Computed values

Formula, Symmetry, Case, measured, Theory, Result
Si2Sn, "I-4m2, no. 119", -, -, DFT-PBEsol, "elastic constant C33 112.8 GPa; elastic constant C44 52.85 GPa; Voigt-Reuss-Hill Poisson ratio ν_VRH 0.245; empirical-model Hv 6.524 GPa; isotropic aggregate VP 5.684 km/s; speed of sound (shear waves, polycrystal) 3.302 km/s"
MgNaSb, "P4/nmm, no. 129", using the NaMgBi cell parameters, -, PBEsol+D3(BJ)-ATM, "elastic constant C33 50.23 GPa; elastic constant C44 13.47 GPa; Voigt-Reuss-Hill Poisson ratio ν_VRH 0.237; isotropic aggregate VP 3.714 km/s; speed of sound (shear waves, polycrystal) 2.180 km/s; elastic-constant Debye temperature TD 240.2 K"
GaIn5SSe5, "P3m1, no. 156", -, -, PBE+D3(BJ), elastic constant C33 37.23 GPa; elastic constant C44 11.11 GPa
α-SnO, P4/nmm, started as P4/nmm, -, PBE+D3(BJ), elastic constant C33 40.06 GPa; elastic constant C44 28.96 GPa
InN3Sc2, "I4/mmm, no. 139", -, -, DFT-PBE, "elastic constant C33 300.9 GPa; elastic constant C44 133.5 GPa; Voigt-Reuss-Hill Poisson ratio ν_VRH 0.227; isotropic aggregate VP 7.827 km/s; speed of sound (shear waves, polycrystal) 4.650 km/s; elastic-constant Debye temperature TD 668.2 K"
NbO6Sr2Ti, "P4/mmm, no. 123", -, -, DFT-PBEsol, elastic constant C33 364.9 GPa; elastic constant C44 87.77 GPa
InO3Sc, "R3c, no. 161", -, -, DFT (r2SCAN), elastic constant C33 244.6 GPa; elastic constant C44 76.87 GPa
barium bromide, "P-62m, no. 189", using the BaCl2 cell parameters, -, DFT-PBEsol, elastic constant C33 74.03 GPa; elastic constant C44 26.58 GPa
cadmoselite (cadmium selenide), -, -, "C33 = 83.6 GPa (hexagonal, single crystal, constant electric field), C44 = 13.4 GPa (hexagonal, single crystal, 298 K), Poisson's ratio = 0.37, longitudinal speed of sound = 3.68 km/s (polycrystal, 295 K, ultrasonic pulse-echo), transverse speed of sound = 1.622 km/s (polycrystal, 295 K, ultrasonic pulse-echo), Debye temperature = 180 K", DFT (LDA), "elastic constant C33 89.02 GPa; elastic constant C44 13.12 GPa; Voigt-Reuss-Hill Poisson ratio ν_VRH 0.381; isotropic aggregate VP 3.696 km/s; speed of sound (shear waves, polycrystal) 1.621 km/s; elastic-constant Debye temperature TD 179.9 K"
cadmium iodide, "R-3m, no. 166", -, -, DFT (LDA), elastic constant C33 26.32 GPa; elastic constant C44 7.50 GPa
dhcp lanthanum, -, relaxed from P63/mmc, "Poisson's ratio = 0.288 (A3 (hexagonal)), longitudinal speed of sound = 2.77 km/s (α), transverse speed of sound = 1.51 km/s", DFT (r2SCAN), "elastic constant C33 50.02 GPa; elastic constant C44 12.11 GPa; energy relative to hcp -31.13 meV/atom; Voigt-Reuss-Hill Poisson ratio ν_VRH 0.253; isotropic aggregate VP 2.610 km/s; speed of sound (shear waves, polycrystal) 1.502 km/s"
Al2As3In, "P3m1, no. 156", -, -, DFT-PBEsol, "elastic constant C33 128.3 GPa; elastic constant C44 30.07 GPa; Voigt-Reuss-Hill Poisson ratio ν_VRH 0.278; empirical-model Hv 5.201 GPa; isotropic aggregate VP 5.029 km/s; speed of sound (shear waves, polycrystal) 2.789 km/s"
BaGeMoO6, P312, -, -, DFT-PBE, "elastic constant C33 105.3 GPa; elastic constant C44 30.33 GPa; Voigt-Reuss-Hill Poisson ratio ν_VRH 0.332; isotropic aggregate VP 5.263 km/s; speed of sound (shear waves, polycrystal) 2.638 km/s; elastic-constant Debye temperature TD 357.5 K"
BGaNP, "P3m1, no. 156", -, -, DFT-PBEsol, "elastic constant C33 440.5 GPa; elastic constant C44 85.11 GPa; Voigt-Reuss-Hill Poisson ratio ν_VRH 0.210; empirical-model Hv 18.10 GPa; isotropic aggregate VP 8.566 km/s; speed of sound (shear waves, polycrystal) 5.189 km/s"
CuPt-ordered Ga2PAs, R3m, on the lattice of Al2PAs, -, DFT-PBEsol, "elastic constant C33 152.1 GPa; elastic constant C44 42.05 GPa; Voigt-Reuss-Hill Poisson ratio ν_VRH 0.230; isotropic aggregate VP 5.356 km/s; speed of sound (shear waves, polycrystal) 3.172 km/s; elastic-constant Debye temperature TD 375.2 K"
B3InP4, "P-4m2, no. 115", -, -, DFT-PBEsol, "elastic constant C33 257.0 GPa; elastic constant C44 92.27 GPa; Voigt-Reuss-Hill Poisson ratio ν_VRH 0.239; empirical-model Hv 12.42 GPa; isotropic aggregate VP 7.800 km/s; speed of sound (shear waves, polycrystal) 4.569 km/s"